Calculated properties

[rev-vdW-DF2] Mn2PBr [R3m]: formation energy per atom = -0.14 eV per atom
[LDA] zirconium arsenide Zr3As [P63/mmc] (remark: doubtful: it includes the strain energy of another functional's geometry): formation energy per atom = -0.47 eV per atom
[PET-OMat-S (machine-learned potential)] Cs4HfGeCl12 [R-3m]: formation energy per atom = -1.92 eV per atom
[PBE] yttrium scandium indium nitride Y2Sc2InN5 [C2/m]: formation energy per atom = -1.60 eV per atom
[PBE+D3(BJ)] Ag2CaH2Cl2 [P4/mmm]: formation energy per atom = -0.37 eV per atom
[PBEsol+D3(BJ)] In4Se3S [P3m1]: formation energy per atom = -0.50 eV per atom
[PBE] PbSnSSe [R3m]: formation energy per atom = -0.48 eV per atom
[r2SCAN] magnesium chromium molybdenum oxide Mg2CrMoO8 [I-4m2] (remark: doubtful): formation energy per atom = -2.30 eV per atom
[r2SCAN] intermetallic Re2Cr [P-3m1] (remark: doubtful: it includes the strain energy of another functional's geometry): formation energy per atom = 0.30 eV per atom
[PBEsol] zirconium tantalum silicide ZrTa3Si8 [Amm2] (remark: doubtful: it includes the strain energy of another functional's geometry): formation energy per atom = -0.45 eV per atom
[r2SCAN] rock-salt ScS [Fm-3m]: formation energy per atom = -2.12 eV per atom [measured: formation enthalpy = -413 kJ/mol, or -2.14 eV/atom (powder, 298 K, mass-loss Knudsen effusion)]
[PBEsol] yttrium scandium indium nitride YSc2InN4 [P2/m]: formation energy per atom = -1.42 eV per atom